Calculated properties

KAg11V4O16 (Pbca) was studied in r²SCAN, where its V/N equals 14 Å^3/atom.

body-centered orthorhombic BeH2 was studied in PBE, Reuss's bound, as under hydrostatic pressure, where its bulk modulus equals 21 GPa.

Measurements on Tl6SeI4 (P4/mnc) find a = 9.18, c = 9.68 Å. Within r²SCAN+D4, tetragonal Tl6SeI4 (#128) is found to have a unit-cell edge length a of 9.357 Å and a unit-cell edge length c of 9.878 Å.

In the lab, NiYGe3 (Cmmm) shows a = 4.054, b = 21.52, c = 4.062 Å (orthorhombic SmNiGe3-type, 300 K, Cmmm setting, powder x-ray diffraction with Si reference, on the paper's own axes). orthorhombic NiYGe3 (#65) was studied in r²SCAN0, where its unit-cell edge length a equals 4.029 Å, its cell length b equals 21.381 Å and its unit-cell edge length c equals 4.063 Å.